First-principles data

[PET-OMat-S+D3(BJ) (machine-learned potential)] rhombohedral InGaSSe₂ (R3m): volume = 24.3 Å³/atom
[PET-MAD-S 1.6+D3(BJ) (machine-learned potential)] KLiTe (P-6m2): volume = 30.8 Å³/atom [experiment: KLiTe (P4/nmm): volume 30.12 Å³/atom (diffraction)]
[r2SCAN] monoclinic PdCu₂ (C2/m): shortest distance from Pd to its first shell of neighbours = 2.552 Å, longest distance from Pd to its first shell of neighbours = 2.764 Å
[rVV10] rhombohedral ZrSe₂ (R3̄m): volume = 26.8 Å³/atom
[HSE06] tetragonal PdCuZn₂ (P4/mmm): formation energy = -0.42 eV/atom
[LDA] tetragonal Ca₈SnGeP₂ (I4/mmm): theoretical band gap = 0.00 eV
[PET-OMat-S (machine-learned potential)] GdYIr3Ga (R3m), at 12 GPa: volume = 17.1 Å³/atom
[r2SCAN] CaRhNiSi2 (I-4m2), +2.4% uniaxial strain along [110] (remark: without LO-TO splitting): highest zone-center phonon = 376 cm-1
[PBEsol] CdI2Cl (C2): density = 4.180 g/cm³, mean distance to the nearest neighbour = 2.619 Å, lattice constant a = 12.68 Å, lattice constant b = 6.289 Å, lattice constant c = 9.868 Å, β of the conventional cell = 125.8 °
[HSE03] tetragonal Mg₂ZnO₃ (I4/mmm): theoretical smallest direct gap = 4.920 eV
[LDA] trigonal ordered Sn₀.₁₂₅Si₀.₃₇₅Ge₀.₅ (P3m1): density of states within about 0.2 eV of the Fermi level = 0.110 states/eV per atom
[PBEsol+DMFT] rhombohedral NiAu₂In₄ (R3̄m): largest lasting moment of a d shell in the paramagnet = 0.054 μB, largest instantaneous moment of a d shell = 0.964 μB, mass enhancement of the quasiparticles = 1.091
[r2SCAN] triclinic SnHfSiGeO₇ (P1), -1.2% uniaxial strain parallel to [001] (remark: without LO-TO splitting): highest zone-center phonon = 952 cm-1
[PBEsol] trigonal Al₂TaC₃ (P3̄m1), (101̄0)-plane biaxial strain: +2% (remark: without LO-TO splitting): highest zone-center phonon = 658 cm-1
[HISS] Sn6SiO8 (F-43m), at 10 GPa: theoretical smallest direct gap = 1.897 eV
[HSE06] SnP3 (Pmm2): theoretical band gap = 0.00 eV
[OFR2] rhombohedral Zr₂PdN (R3m): formation energy = -1.19 eV/atom
[HISS] orthorhombic BaCu₂InS₄ (I222): theoretical band gap = 0.00 eV
[WC] cubic Al₂RuPd (Fm3̄m): formation energy = -0.80 eV/atom
[TM] monoclinic Al₃GaP₂Sb₂ (Pm): formation energy = -0.22 eV/atom
[HSE06] Al2O3 (Cmc21), +3% biaxial strain in the (001) plane, other dimensions held: theoretical band gap = 5.63 eV [experiment: unstrained Al2O3 (corundum, R-3c): band gap 9.1 eV (300 K, normal-incidence specular reflectance)]
[HSE06] cubic V₃CuN (Pm3̄m), in the Co₃CuN lattice: theoretical band gap = 0.00 eV
[HSE06] tetragonal Sr₂CaRuS₆ (I4/m): formation energy = -1.34 eV/atom
[r2SCAN] tetragonal Ti₂WIn (P4/mmm), ε = +3% along [110], all other strain components zero: lowest optical phonon at the zone centre (negative if imaginary) = 110.7 cm⁻¹